We ran GGA-PBE on NiSi₂ (nickel silicide) (Fm3̄m) (-1% biaxial strain in the (001) plane) and found that its DOS within ~0.2 eV of E_F is 0.290 states/eV per atom and its average v_F is 6.640 10⁵ m/s.
We ran GGA-PBEsol on CN₂Nb₂Ta (C2) and found that its DOS within ~0.2 eV of E_F is 0.436 states/eV per atom, its direction-averaged Drude plasma frequency is 4.161 eV and its (ρλ)_avg over directions is 11.75 10⁻¹⁶ Ω m².
When L10 NiPt (P4/mmm) is calculated with LDA, the DOS within ~0.2 eV of E_F is 1.732 states/eV per atom, the average v_F is 2.961 10⁵ m/s, the spin polarization near the Fermi level is -39.51 % and the largest atomic spin magnetic moment is 0.639 μ_B. In experiments on Ni0.5Pt0.5 (alloy, Fm-3m), the ordered moment is 0.28 μB (for Ni, magnetic diffuse neutron scattering).
We ran PW91 on intermetallic PtAl₂ (I4/mmm) (-1% biaxial strain in the (001) plane) and found that its DOS within ~0.2 eV of E_F is 0.233 states/eV per atom, its average v_F is 9.901 10⁵ m/s, its strain energy is 2.813 meV atom⁻¹ and its ⟨σ_∥⟩ (tension positive) is -3.004 GPa.
When CoNbO4 (Cmmm) (at 10 GPa) is calculated with GGA-PBEsol, the DOS within ~0.2 eV of E_F is 0.348 states/eV per atom.
When MnO₂SSr (P4/mmm) is calculated with LDA (remark: not the ground state), the DOS within ~0.2 eV of E_F is 0.549 states/eV per atom, the spin polarization near the Fermi level is 73.95 % and the largest atomic spin magnetic moment is 2.573 μ_B.
We ran GGA-PBE on D023 HfAl3 (I4/mmm) (-2% uniaxial strain along [001]) and found that its DOS within ~0.2 eV of E_F is 0.290 states/eV per atom.
When LaAlSc₂O₆ (lanthanum aluminum scandium oxide) (P4/mmm) is calculated with GGA-PBEsol (remark: doubtful), the DOS within ~0.2 eV of E_F is 0.408 states/eV per atom.
When intermetallic Ag₂CuAl (P6̄m2) (at 4 GPa) is calculated with LDA, the DOS within ~0.2 eV of E_F is 0.195 states/eV per atom.
When an isolated sheet of VTe₂ (vanadium telluride) (+1.5% uniaxial strain in its plane, at right angles to a shortest lattice vector) is calculated with LDA (remark: doubtful), the DOS within ~0.2 eV of E_F is 0.736 states/eV per atom and the spin polarization near the Fermi level is -16.13 %.
When HfW2TiSi4 (Pm) is calculated with r²SCAN, the DOS within ~0.2 eV of E_F is 0.284 states/eV per atom.
We ran GGA-PBE on CHfSiSn (R3m) and found that its DOS within ~0.2 eV of E_F is 0.551 states/eV per atom.